First-principles data

formula & space group & system & method & remark & result & experimental value \\
\hline
(001) Au4 Cu6 Pd2 Y1 surface & Immm & - & RPBE & - & adsorption energy of O by RPBE 0.30 eV; adsorption energy of CO by RPBE -0.98 eV; adsorption energy of O less that of CO by RPBE 1.28 eV & - \\
Cr5 Si3 & I4/mcm & spin-restricted & r²SCAN & - & volume 12 Å³ per atom & Cr5 Si3 (I4/mcm): volume = 12.18 Å³/atom (diffraction) \\
Ni6Ge3Sb & Amm2 & - & r²SCAN & - & density 8.76 g/cm³; energy above competing phases 6 meV/atom; cohesive energy 4.47 eV/atom; states at Fermi level 0.57 per eV per atom & - \\
(310) Ga3 Hf4 surface & I-43d & - & r²SCAN & - & surface energy 1.9 J/m² & - \\
frankdicksonite (BaF₂) & - & - & TDDFT on the F centre (PBE0, in an embedded cluster) & - & mean energy of the F centre's absorption band by TDDFT 2.24 eV; photon energy of the lowest part of the F centre's band by TDDFT 2.24 eV; splitting of the F centre's band by TDDFT 0.00 eV & - \\
Si1 Sn2 Zr5 & I4/mcm & - & r²SCAN & - & shear modulus 60 GPa; Young's modulus 154 GPa & - \\
HfCl2 & P63/mmc & - & r2SCAN+rVV10 & - & volume 21 Å³ per atom & - \\
H2 La1 N1 Pd1 & P4/mmm & face: (0 0 1) & r²SCAN & - & share of the equilibrium shape on {001} 11 % & - \\
TiVO4(OH) & P21/c & - & r2SCAN+U+rVV10 & - & bulk modulus 75 GPa & - \\
(010) B4 La1 W1 surface & Pbam & - & r²SCAN & - & surface energy 2.1 J/m² & - \\
B5 Si1 Ta4 & Cmcm & titanium dissolved at low concentration & r²SCAN & - & heat of solution of Ti on Ta's site -2.58 eV; heat of solution of Ti on Ta's site at saturation -0.08 eV; change of volume by one atom of Ti on Ta's site -1.5 Å³ & - \\
Al1 Ga2 P3 & P3m1 & - & HSE & - & computed band gap 2.2 eV & - \\
O2 Ti1 & Cmcm & - & the study of doping limits (r2SCAN, against HSE06's band edges) & - & p-type doping limit above the valence-band top 1.54 eV; n-type doping limit below the conduction-band bottom -0.51 eV & - \\
Na3Dy4Cu24PdO32 & Imm2 & - & r2SCAN+U & 4f moments left out; the magnetic order is undecided & magnetic moment 0.0 μB per atom & - \\
Hf8 N27 Nb6 Zr13 & Fm-3m & neutral missing nitrogen atom (VN) & r²SCAN & - & change of the net moment by a vacancy 0.00 μB & - \\
Hf1 S14 Ti6 & R-3 & - & HSE06+D3 & - & volume 20 Å³ per atom & - \\
As1 Pd1 Te1 & P2₁3 & - & r²SCAN & - & computed band gap 0.0 eV & - \\
CsRbHf4Zr4N10 & Pmma & - & r2SCAN+rVV10 & - & formation energy -1.7 eV per atom & - \\
(10-11) N4 Y1 Zr3 surface & P6₃/mmc & - & r²SCAN & - & surface energy 2.0 J/m² & - \\
Ti5H4S2 & I4/mmm & - & GGA-PBEsol & - & density 4.30 g/cm³; energy above competing phases 118 meV/atom; states at Fermi level 0.48 per eV per atom & - \\
B3 Cs1 Mg4 N6 & P2₁/c & - & r²SCAN & - & formation energy -1.0 eV per atom & - \\
(111) Al4 C1 Rb1 Sc1 Se5 Te1 surface & Cm & - & r2SCAN+rVV10 & - & surface energy 0.8 J/m² & - \\
Y26Ni5Co9Si13I25 & R3 & - & r²SCAN & - & bulk modulus 22 GPa & - \\
As2 Ba4 Te1 & I-42d & - & r2SCAN+rVV10 & - & magnetic moment 0.0 μB per atom & - \\
(001) Au1 K1 Na2 O2 surface & Ibam & - & r²SCAN & - & surface energy 0.5 J/m² & - \\
KCuIn2S4 & I-42m & face: (0 0 1) & a learned potential, on slabs that it relaxed and DFT didn't & - & mean surface energy of the equilibrium shape, from slabs that a learned potential relaxed and DFT didn't 0.25 J/m²; share of the equilibrium shape on its main form of face, from slabs that a learned potential relaxed and DFT didn't 59 %; flatness of the equilibrium shape, from slabs that a learned potential relaxed and DFT didn't 1.32; elongation of the equilibrium shape, from slabs that a learned potential relaxed and DFT didn't 1; sphericity of the equilibrium shape, from slabs that a learned potential relaxed and DFT didn't 0.81; share of the equilibrium shape on {001}, from slabs that a learned potential relaxed and DFT didn't 38 % & - \\
Al1 Ga1 Ir2 Te8 & P2 & - & r2SCAN+D4 & - & density 8.12 g/cm³; energy above competing phases 77 meV/atom; states at Fermi level 0.36 per eV per atom & - \\
BeSi4O9 & Ccc2 & - & r²SCAN & - & density 2.52 g/cm³; cohesive energy 6.42 eV/atom & - \\
NbCuAlSi & Pmmm & (101) surface & r²SCAN & - & surface energy 1.4 J/m² & - \\
Al1 O4 P1 & I4₁/a & - & r²SCAN & - & magnetic moment 0.0 μB per atom & - \\
Ti2TaN3 & P63/mmc & - & r²SCAN & - & density 8.95 g/cm³; energy above competing phases 17 meV/atom; cohesive energy 7.01 eV/atom; states at Fermi level 0.32 per eV per atom & - \\
2H-CuAlO2 & P63/mmc & - & HSE & - & computed least direct gap 3.94 eV & - \\